DFT results

Q: What does GGA-PBEsol give for Cd4 Pb1 Se5 (Imm2, No. 44)?
A: The mean electron effective mass is 0.60 electron masses.

Q: What does r²SCAN give for Ba2 La1 Se6 Ta1 (R-3, No. 148) (remark: doubtful)?
A: The mean electronic relative permittivity is 8.751 and the long-wavelength refractive index (mean over directions) is 2.958.

Q: What does GGA-PBEsol give for Ag2 Ba1 (P6/mmm, No. 191)?
A: The volume is 28.3 Å³ per atom.
As measured, Ag2 Ba1 (Imma) has a volume of 28.16 Å³/atom (diffraction).

Task: estimate the GGA-PBEsol result for tetragonal scheelite LuNbO4.
Answer: mean electronic relative permittivity 5.043, long-wavelength refractive index (mean over directions) 2.246 and birefringence (extraordinary less ordinary index) -0.079

Q: What does HISS give for Ca2Zn3S4Te (R3m)?
A: The calculated band gap is 1.32 eV.

Task: estimate the N12 result for Al2 Cd1 Ge1 N4 (I-42m, No. 121).
Answer: hole mass (harmonic mean over directions) 2.162 m_e, shear modulus (Hill average) 97.19 GPa, Young's modulus (Hill average) 248.3 GPa, elastic constant C11 277.5 GPa and elastic constant C12 140.4 GPa

Task: estimate the HSE result for Ga2 Os1 Ti1 (F-43m, No. 216).
Answer: density of states within about 0.2 eV of the Fermi level 0.069 states/eV per atom

Q: What does HSE give for Al2 Co3 Cu1 (P4mm, No. 99) (under biaxial strain of +3% in the (001) plane, other dimensions fixed)?
A: The density of states within about 0.2 eV of the Fermi level is 0.264 states/eV per atom, the spin polarisation near the Fermi level is -14.90 %, the largest spin moment on one atom is 1.900 μB, the energy relative to the unstrained cell is 12.73 meV/atom and the mean in-plane stress, positive in tension is 6.078 GPa.

Q: What does PET-OMat-S (machine-learned potential) give for N6 Nb3 Ti2 Zr1 (P4/mmm, No. 123)?
A: The volume is 10.8 Å³ per atom.

Task: estimate the GGA-PBEsol result for Au2 Ba1 Y1 (P4/mmm, No. 123) (in the BaCaAu2 lattice).
Answer: resistivity from phonons at 300 K (in the basal plane) 28.97 μΩ cm, resistivity from phonons at 300 K (along c) 27.03 μΩ cm, electron-phonon coupling constant λ 0.504 and electrons' mean free path at 300 K 4.905 nm

Task: estimate the optB86b-vdW result for In1 Pd2 Ti1 (P4/mmm, No. 123).
Answer: density of states within about 0.2 eV of the Fermi level 0.591 states/eV per atom and mean Fermi velocity 3.359 10⁵ m/s

Q: What does SevenNet-0+D3(BJ) (machine-learned potential) give for Br2 H3 I1 Te3 Th3 (Cm, No. 8)?
A: The volume is 26.3 Å³ per atom.

Q: What does r²SCAN give for Au2 Ca4 P1 Sb1 (P2/m, No. 10)?
A: The formation energy is -1.02 eV per atom.

Task: estimate the HSE result for La2 Ni1 Sn3 (Pmm2, No. 25).
Answer: volume 26.8 Å³ per atom

Task: estimate the GGA-PBEsol result for Cd4ZnSe5 (I-4m2) (remark: doubtful).
Answer: static dielectric constant 11.4

Q: What does HSE give for Ca1 F6 Ge1 (Fm-3m, No. 225)?
A: The calculated band gap is 8.79 eV.

Task: estimate the r²SCAN result for Cs2KRbAu4Se4 (Imm2) (+1% uniaxial strain along [100]) (remark: without LO-TO splitting).
Answer: highest zone-center phonon frequency 230 cm⁻¹

Q: What does r²SCAN give for Ag1 Br1 I2 Sr1 (C2, No. 5) (in the BaAgI2Br lattice) (remark: without LO-TO splitting)?
A: The highest zone-center phonon frequency is 126 cm⁻¹.

Q: What does PET-OMat-S (machine-learned potential) give for Mn2CuSi (P4/mmm)?
A: The lowest optical phonon at the zone centre (negative if imaginary) is 167.5 cm⁻¹.

Q: What does GGA-PBEsol give for Al5 Cu1 Ni2 (Pm, No. 6)?
A: The volume is 13.2 Å³ per atom.

Q: What does LDA give for Ti3Mn2Fe (P4/mmm) (remark: doubtful: it includes the strain energy of another functional's geometry)?
A: The formation energy is -0.39 eV per atom.

Task: estimate the PET-OMat-S+D3(BJ) (machine-learned potential) result for Ge1 Ni1 Ti1 (Pnma, No. 62) (+1.5% equibiaxial strain in (001)).
Answer: energy relative to the unstrained cell 4.453 meV/atom and mean in-plane stress, positive in tension 3.542 GPa

Q: What does HSEsol give for O1 Sc2 (P6_3mc, No. 186)?
A: The density of states within about 0.2 eV of the Fermi level is 0.673 states/eV per atom.

Task: estimate the r2SCAN+D4 result for Sr2CuZnO4 (P4/mmm) (+2% biaxial strain in the (001) plane).
Answer: volume 16.2 Å³ per atom